Calculations on substitutional Cu on the Ta site (7-fold site) in orthorhombic Ta<sub>3</sub>B<sub>4</sub> (No. 71) (site fraction 1/15) with r2SCAN yield a lattice parameter a of 3.110 angstrom, a unit cell dimension b of 3.291 angstrom, a c-axis lattice parameter of 13.98 angstrom, an average nearest-neighbor distance at the 7-coordinate dopant site of 2.389 angstrom and a per-atom volume change ΔV/V<sub>0</sub> of -0.804 %.
With rev-vdW-DF2, we obtain for HfW2O8 (C2/m) a lattice parameter a of 10.24 angstrom, a unit cell dimension b of 5.908 angstrom, a c-axis lattice parameter of 5.894 angstrom, a mass density of 6.281 g/cm3, a mean nearest-neighbour distance of 1.810 angstrom and an avg. distance from Hf to its 6 NNs of 2.061 angstrom.
Calculations on Ti substituting for Sc in ScZnGaAl (Pmmm) (1 in 8) with r2SCAN yield a lattice parameter a of 4.004 angstrom, a unit cell dimension b of 4.009 angstrom, a c-axis lattice parameter of 4.071 angstrom, an average nearest-neighbor distance at the 12-coordinate dopant site of 2.808 angstrom and a per-atom volume change ΔV/V<sub>0</sub> of -1.365 %.
Calculations on trigonal Y<sub>3</sub>CuAl<sub>3</sub>Si<sub>2</sub> (No. 157) with r2SCAN yield a lattice parameter a of 6.910 angstrom and a c-axis lattice parameter of 4.168 angstrom.
With r2SCAN, we obtain for hexagonal Y<sub>2</sub>Ni<sub>3</sub>Cu (No. 194) a lattice parameter a of 5.136 angstrom and a c-axis lattice parameter of 8.132 angstrom.
Calculations on orthorhombic Na<sub>2</sub>PdSe<sub>2</sub> (No. 36) with r2SCAN yield a lattice parameter a of 3.711 angstrom, a unit cell dimension b of 10.71 angstrom and a c-axis lattice parameter of 11.32 angstrom.
With r2SCAN, we obtain for Rh substituting for Sn in SrSnO3 (Imma) (25% Rh) a lattice parameter a of 5.684 angstrom, a unit cell dimension b of 7.977 angstrom, a c-axis lattice parameter of 5.732 angstrom, an average nearest-neighbor distance at the 6-coordinate dopant site of 2.014 angstrom and a per-atom volume change ΔV/V<sub>0</sub> of -2.023 %.
Calculations on CoP2O7 (C2) with r2SCAN yield a lattice parameter a of 6.561 angstrom, a unit cell dimension b of 7.787 angstrom and a c-axis lattice parameter of 4.500 angstrom.
With r2SCAN, we obtain for orthorhombic CaRhSn<sub>2</sub> (No. 63) a lattice parameter a of 4.350 angstrom, a unit cell dimension b of 10.92 angstrom, a c-axis lattice parameter of 7.488 angstrom, a mass density of 7.105 g/cm3, a mean nearest-neighbour distance of 2.799 angstrom and a minimum interatomic distance of 2.726 angstrom. Experimentally, CaRhSn2 (Cmcm) has a = 4.341, b = 10.817, c = 7.488 Å (X-ray diffraction, on the paper's own axes).
Calculations on tetragonal ordered Zr<sub>0.5</sub>Ti<sub>1.5</sub>Ru (No. 123) with r2SCAN yield a lattice parameter a of 3.086 angstrom and a c-axis lattice parameter of 10.18 angstrom.
Calculations on InSnI3 (R-3) with r2SCAN yield a lattice parameter a of 8.120 angstrom and a c-axis lattice parameter of 23.80 angstrom.
With PBEsol, we obtain for substitutional Nb on the Cr site in cubic VCrFe<sub>2</sub> (No. 216) (site fraction 1/8) a lattice parameter a of 5.666 angstrom, an average nearest-neighbor distance at the 8-coordinate dopant site of 2.517 angstrom and a per-atom volume change ΔV/V<sub>0</sub> of 1.809 %.